[r2SCAN] RbNa2AgO2 in I4/mmm: energy of formation = -1.12 eV/atom
[GFN1-xTB (tight binding)] WMoS3Se, sheet, +2% uniaxial strain in its plane, at right angles to a shortest lattice vector, other dimensions held: lowest optical phonon at the zone centre (negative if imaginary) = 102.7 cm⁻¹
[rSCAN] trigonal BaTlO6I in P312, No. 149: energy of formation = -1.30 eV/atom
[PBEsol] monoclinic TaNb2Cu2Al7 in Cm, No. 8: volume = 15.2 Å³/atom
[GW (G0W0 from HSE06)] Sn3Zr2SSe9 in P3m1: calculated smallest direct gap = 1.545 eV
[HSE06] monoclinic PbSi4O9 in C2, No. 5: elastic Debye temperature = 597.8 K
[LDA+SOC] tetragonal Sr2ZrPt3Sb4 in P-4m2, No. 115, +2.4% biaxial strain in the (001) plane, other dimensions held: calculated band gap = 0.00 eV
[SevenNet-l3i5 (machine-learned potential)] tetragonal Sr2Ti2Bi2OF2 in I4/mmm, No. 139: volume = 20.8 Å³/atom
[BEEF-vdW] rhombohedral Nb3Ru2Mo2 in R-3m, No. 166: density of states within about 0.2 eV of the Fermi level = 0.966 states/eV per atom
[optPBE-vdW] Ti4GaAlN2 in P-6m2: volume = 13.3 Å³/atom
[LDA] beta-Nb2C in P-31m, +3.38% shear strain between [11-20] and [1-100]: density of states within about 0.2 eV of the Fermi level = 0.455 states/eV per atom
[r2SCAN] NiAs-type vanadium(II) sulfide: volume = 13.3 Å³/atom; vs experimental value: volume = 14.21 Å³/atom (diffraction)
[HSE06] tetragonal Ru2RhAl3 in P4/mmm, No. 123 (remark: doubtful: it includes the strain energy of another functional's geometry): energy of formation = -1.06 eV/atom
[SevenNet-l3i5 (machine-learned potential)] Y3ScS4 in Pm-3m: energy of formation = -1.96 eV/atom
[r2SCAN] CuPt-ordered InGaSb2 in R3m: volume = 32.1 Å³/atom
[PBEsol+SOC] cubic Mn3Sn in Fm-3m, No. 225 (remark: not the ground state): calculated band gap = 0.00 eV; vs experimental value: Mn3Sn (P63/mmc): band gap = 0 eV (a metal, no gap)
[HISS] tetragonal Fe3B (triiron boride) in I-42m, No. 121, +3% biaxial strain in the (001) plane: density of states within about 0.4 eV of the Fermi level = 0.244 states/eV per atom, spin polarisation near the Fermi level = -25.37 %, largest spin moment on one atom = 3.050 μB
[PBEsol] tetragonal CeCoSb2 in P4/nmm, No. 129, -1.6% biaxial strain in the (110) plane: density of states within about 0.2 eV of the Fermi level = 0.926 states/eV per atom, spin polarisation near the Fermi level = -3.10 %, largest spin moment on one atom = 0.978 μB, energy relative to the unstrained cell = 6.682 meV/atom, mean in-plane stress, positive in tension = -3.098 GPa
[HSEsol] orthorhombic Zr2Ru3PtSi2Ge in Amm2, No. 38 (remark: doubtful: the average over energy may be far from the value at the Fermi level itself, and can even change the other way): density of states within about 0.2 eV of the Fermi level = 0.391 states/eV per atom
[PBEsol] rhombohedral ZrTi2MoN4 in R3m, No. 160, -0.5% biaxial strain in the (0001) plane: volume = 10.0 Å³/atom
[PBEsol] tetragonal PdSn6 in P4/mmm, No. 123 (remark: doubtful): density of states within about 0.2 eV of the Fermi level = 0.388 states/eV per atom
[r2SCAN] tetragonal Hf2Si (dihafnium silicide) in I4/mcm, No. 140, +3% uniaxial strain along [100], other dimensions held: mean distance to the nearest neighbour = 2.735 Å, shortest distance from Si to its first shell of neighbours = 2.584 Å, longest distance from Si to its first shell of neighbours = 2.833 Å
[rev-vdW-DF2] triclinic InAs7O12 in P1, No. 1: density = 4.703 g/cm³, mean distance to the nearest neighbour = 1.832 Å, lattice constant a = 5.525 Å, lattice constant b = 6.746 Å, lattice constant c = 7.915 Å, mean distance from the In site to its 3 nearest neighbours = 2.079 Å
[HSE06+D3] monoclinic C10H22Cl4Se2Sn in C2/c, No. 15, at 0.5 GPa: calculated smallest direct gap = 4.004 eV